Computed values

Q: What does PBEsol give for monoclinic In2Sc2YN5 [C2/m]?
A: The energy of formation is -1.1 eV per atom.

Q: What does MACE-MPA-0 (machine-learned potential) give for Bi substituting for Sn in SnSi5 [P3m1] (1 in 4)?
A: The substitution energy is 0.8 eV.

Q: What does optB88-vdW give for Ti2HfCN2 [Imm2]?
A: The calculated band gap is 0.0 eV.

Q: What does PET-OMat-S+D3(BJ) (machine-learned potential) give for a neutral Ca interstitial (Ca_i) in orthorhombic CaSr4Cl10 [Immm] (30-site supercell, all Δμ = 0 relative to the elemental phases)?
A: The defect formation energy is 1.9 eV.

Q: What does PBEsol give for the (110) facet of tetragonal IrRu [P4/mmm] (film 7.6 angstroms in thickness)?
A: The surface energy is 3.5 J/m².

Task: estimate the r2SCAN result for a neutral Pd vacancy (VPd) in CsCl-type PdMg [Pm-3m] (32-atom cell, Mg-rich growth conditions).
Answer: defect formation energy 0.1 eV

Q: What does SevenNet-l3i5 (machine-learned potential) give for a neutral N vacancy (VN) (site 1 of 2) in β-silicon nitride (42-atom cell, Si-rich growth conditions)?
A: The defect formation energy is 3.0 eV.

Task: estimate the BLYP result for a neutral Ru vacancy in NbRuCuAl [Pmmm] (32-atom cell, from the pure elements) (remark: doubtful: it includes the strain energy of another functional's geometry).
Answer: defect formation energy 1.0 eV

Task: estimate the PBE+D3(BJ) result for neutral S on the Se site (SSe) (site 1 of 2) in trigonal Pt2SSe2Te [P3m1] (cell size N_atoms = 24).
Answer: density of states within about 0.4 eV of the Fermi level 0.300 states/eV per atom

Q: What does PBEsol give for the (11-20) facet of hexagonal ZrHfN2 [P-6m2] (film 9.5 angstroms in thickness) (remark: doubtful: it includes the strain energy of another functional's geometry)?
A: The surface energy is 2.8 J/m².

Measurements on bulk TiGe2 (Fddd) find a band gap of 0 eV (metallic, no gap).
Q: What does PBE+rVV10L give for the (100) surface of C54 TiGe2 [Fddd] (6.2 Å film)?
A: The calculated band gap is 0.0 eV.

Measurements on bulk Ta2O5 (Amm2) find a band gap of 4.0 eV (powder, diffuse reflectance).
Q: What does LDA give for the (010) facet of orthorhombic tantalum pentoxide [Pmmn] (film 6.6 angstroms in thickness)?
A: The calculated smallest direct gap is 2.804 eV.

Q: What does HSE06 give for cubic Ca3PI3 [Pm-3m]?
A: The calculated widest gap near the Fermi level is 2.153 eV and the calculated gap between filled and empty levels is 2.153 eV.

Q: What does PBE give for tetragonal Ti2CaPbO6 [I-42m]?
A: The density is 6.070 g/cm³, the mean distance to the nearest neighbour is 2.093 Å, the lattice constant a is 5.503 Å, the lattice constant c is 7.932 Å and the mean distance from Ti to its 6 nearest neighbours is 1.980 Å.

Q: What does PBEsol give for GaAl3 [Cmmm]?
A: The volume is 16 Å³ per atom.

Task: estimate the PBE result for Ga substituting for Al (GaAl) in tetragonal Al2AsP [P-4m2] (1 out of 16).
Answer: lattice constant a 3.972 Å, lattice constant c 5.619 Å, mean distance from the doped site to its 4 nearest neighbours 2.441 Å and change in volume per atom 0.036 %

Task: estimate the PBEsol result for Bi substituting for Ta (BiTa) (3-fold site) in hexagonal TiTaN2 [P-6] (Bi doping level: 11.1%).
Answer: density of states within about 0.4 eV of the Fermi level 0.347 states/eV per atom

Q: What does PET-OMat-S (machine-learned potential) give for neutral Cr on the Ni site (CrNi) in rhombohedral NiFe2CrTi4 [R3m] (32-site supercell, all Δμ = 0 relative to the elemental phases)?
A: The defect formation energy is 0.8 eV.

Q: What does PBEsol give for orthorhombic Zn3Tl [Immm]?
A: The energy of formation is 0.2 eV per atom.

In experiments on WSeS (P3m1), the optical gap is 1.89 eV (film, 1 layer, 4 K, reflectance contrast and photoluminescence).
Q: What does HSE06@PBE give for a sheet of WSeS [P-3m1] (3 layers)?
A: The calculated band gap is 1.4 eV.

Task: estimate the r2SCAN result for cubic AuAg3Mg4 [Im-3m].
Answer: energy of formation -0.3 eV per atom

Q: What does PBE give for trigonal AlIn2As3 [P3m1]?
A: The energy of formation is -0.3 eV per atom.

Task: estimate the LDA result for Ge substituting for Ga (GeGa) in hexagonal GaTi2 [P6_3/mmc] (1 out of 12).
Answer: substitution energy -0.7 eV

In the lab, Fe0.6Ni0.4 (alloy, Fm-3m) shows a saturation moment per atom of 1.82 μB.
Q: What does PBE give for rhombohedral Ni2Fe3 [R-3m]?
A: The net moment is 1.9 μB per atom.

In the lab, Al2O3 (α, R-3c) shows a band gap of 8.7 eV (single crystal).
Q: What does LDA give for Al2O3 [R3m]?
A: The calculated band gap is 4.2 eV.

Q: What does LDA give for the (001) facet of monoclinic MoTiSi4 [P2/c] (film 11.8 angstroms in thickness)?
A: The work function is 4.8 eV.

Task: estimate the optB86b-vdW result for the (10-10) facet of trigonal Co2PdSi6 [P-3m1] (film 6.5 angstroms in thickness) (remark: doubtful: it includes the strain energy of another functional's geometry).
Answer: surface energy 1.8 J/m²

Task: estimate the PET-OMAD-S (machine-learned potential) result for PtPdSi [I-4m2] (remark: doubtful).
Answer: volume 15 Å³ per atom

Q: What does MACE-MPA-0+D3(BJ) (machine-learned potential) give for the (100) surface of alpha-cristobalite GeO2 [P41212] (9.9 Å film)?
A: The surface energy is 0.7 J/m².

Q: What does PBEsol give for the (10-10) surface of CsC8 [P6/mmm] (12.9 Å film)?
A: The mean distance to the nearest neighbour is 1.624 Å, the distance between the film's outermost nuclei is 13.62 Å and the shortest distance between two atoms is 1.427 Å.

Q: What does LDA give for the (110) facet of tetragonal hafnium silicate [I4_1/amd] (film 9.4 angstroms in thickness) (remark: doubtful: it includes the strain energy of another functional's geometry)?
A: The surface energy is 1.8 J/m².

Task: estimate the PBE+D3(BJ) result for an atomically thin sheet of monoclinic SnTiS4 [C2/m] (1 monolayer).
Answer: mean distance to the nearest neighbour 2.472 Å, height between the outermost atoms 2.926 Å, lattice constant a 3.511 Å and lattice constant b 6.222 Å